Computed values

| crystal | space group | experimental value | method | atomic volume [Å3/atom] |
|---|---|---|---|---|
| GaNbO₄ | Cmmm | GaNbO4 (C2): volume 12.59 Å³/atom (diffraction) | PET-OMat-S+D3(BJ) (machine-learned potential) | 11.2 |
| ZnTe | - | volume 28.22 Å³/atom (diffraction) | PET-MAD-S 1.6 (machine-learned potential) | 28.5 |
| ordered Cd₀.₅Zn₀.₅Te | P3m1 | - | PBE | 33.7 |
| LaNiSnH₂ | P6₃/mmc | - | PBE | 14.9 |
| LaSO | Cmce | volume 19.43 Å³/atom (diffraction) | PBEsol | 18.9 |
| In₃NPAs | P3m1 | - | PBEsol | 22.7 |
| Ag₃AsO₄ | P4̄3n | volume 14.31 Å³/atom (diffraction) | PBE | 15.1 |
| ordered Ge₀.₂₅Sn₀.₇₅O₂ | P2/m | - | PBE+D3 | 11.9 |